## As1 Be1 Li1 [P4/nmm]
LDA results
average volume per atom: 13.7 A^3/atom
experiment: volume = 14.57 Å³/atom (diffraction)

## Ag1 Ca1 Cu1 Y1 [F-43m]
TPSS results
average volume per atom: 22.5 A^3/atom

## Al2 Ca1 S4 [R-3m], shear strain of +4.5% between the [1-100] and [0001] directions
PET-OMAD-S+D3(BJ) (machine-learned potential) results
minimum optical phonon frequency ω<sub>min</sub> at the Γ point (imaginary modes negative): 45.70 cm⁻¹

## fct CoPt, +2% strain along the [001] axis, no transverse cell relaxation
MEAM (force field) results
elastic strain energy: 4.230 meV per atom
uniaxial stress σ (positive in tension): 4.952 GPa